triclinic AgBiTa$_{4}$O$_{12}$ (No. 2) by r²SCAN -> calculated minimum vertical band gap 2.859 eV
tetragonal Na$_{2}$AgInP$_{2}$ (No. 115) by PW91 -> E$_{f}$ -0.26 eV per atom
orthorhombic ZnSiO$_{3}$ (No. 72) by GGA-PBEsol -> calculated E$_{g}$ 3.42 eV
Al4PAs3 (R3m), -1.5% biaxial strain in the (0001) plane by GGA-PBEsol -> volume 21.8 A^3/atom
2H-SiC, wurtzite starting geometry by vdW-DF-cx (remark: doubtful: it includes the strain energy of another functional's geometry) -> energy relative to the P3m1 phase 4.19 meV/atom
HfZrSi2O8 (I-4) by MACE-MPA-0+D3(BJ) (machine-learned potential) -> E$_{f}$ -3.34 eV per atom
V2O5 (Cmcm) by LAK -> calculated minimum vertical band gap 2.724 eV; vs lab value: V2O5 (Pmmn): smallest direct gap = 2.3 eV (powder, diffuse reflectance)
rhombohedral InAl$_{4}$N$_{5}$ (No. 166) by GGA-PBE (remark: doubtful: it includes the strain energy of another functional's geometry) -> E$_{f}$ -0.82 eV per atom
hexagonal La$_{2}$VMoN$_{4}$ (No. 187), lattice parameters set to La$_{2}$TiMoN$_{4}$ values by GGA-PBE -> calculated E$_{g}$ 0.00 eV
orthorhombic Sr$_{2}$TiHfO$_{6}$ (No. 38) by TPSS (remark: doubtful: it includes the strain energy of another functional's geometry) -> E$_{f}$ -3.31 eV per atom
Ga2SbAs (P3m1) by PBE+D3(BJ) -> E$_{f}$ -0.16 eV per atom
KLiH2O2 (Pm) by GGA-PBEsol -> density 1.776 g/cc, average nearest-neighbor distance ⟨d$_{NN}$⟩ 1.391 Å, cell parameter a 4.184 Å, unit-cell edge length b 3.542 Å, lattice parameter c 5.292 Å, lattice parameter β (conventional cell) 107.4 deg
rhombohedral ZrVN$_{2}$ (No. 166), at 4 gigapascals by GGA-PBEsol -> volume 10.0 A^3/atom
monoclinic ScLuAl$_{2}$O$_{6}$ (No. 14), at 6 gigapascals by GGA-PBEsol -> calculated minimum vertical band gap 3.043 eV
GeSe (Cmcm) by rev-vdW-DF2 -> volume 23.0 A^3/atom; vs lab value: GeSe (Pnma): volume = 22.91 Å³/atom (diffraction)
SnBiSbTe4, sheet, +3% biaxial strain in its plane by GLLB-SC -> calculated E$_{g}$ 0.97 eV
orthorhombic SrHgPBr (No. 25) by PW91 -> E$_{f}$ -1.02 eV per atom
BaSrHfTiO6 (Pmmm) by WC -> calculated E$_{g}$ 2.39 eV
tetragonal Fe$_{3}$Co$_{2}$Pd$_{7}$ (No. 115) by GGA-PBEsol -> density of states N(E) averaged over approximately E$_{F}$ ± 0.4 eV 0.822 states/eV per atom, spin polarisation in the vicinity of the Fermi level -54.93 %, highest spin magnetic moment among all atomic sites 3.100 μB
orthorhombic AgBF$_{4}$ (No. 63) by GGA-PBEsol (remark: without LO-TO splitting) -> highest phonon wavenumber at q = 0 (without LO–TO splitting) 1049 cm^-1
tetragonal BiNiO$_{3}$ (No. 99), at 6 gigapascals by GGA-PBEsol -> cell parameter a 3.694 Å, lattice parameter c 3.946 Å, density 9.732 g/cc, average nearest-neighbor distance ⟨d$_{NN}$⟩ 1.970 Å, average nearest-neighbor distance at the 5-coordinate Ni site 1.872 Å
cubic ZrTaF$_{6}$ (No. 225) by GGA-PBE -> density of states N(E) averaged over approximately E$_{F}$ ± 0.2 eV 0.867 states/eV per atom, elastic constant C$_{11}$ 249.5 GPa, elastic constant C$_{12}$ 20.10 GPa, elastic constant C$_{44}$ -3.91 GPa
monoclinic ZrMoO$_{5}$ (No. 6), +1% (010) biaxial strain by GGA-PBE (remark: doubtful) -> electron effective mass 0.80 m0
NaCl-type LiF by r²SCAN+rVV10 -> volume 7.8 A^3/atom; vs lab value: volume = 8.17 Å³/atom (diffraction)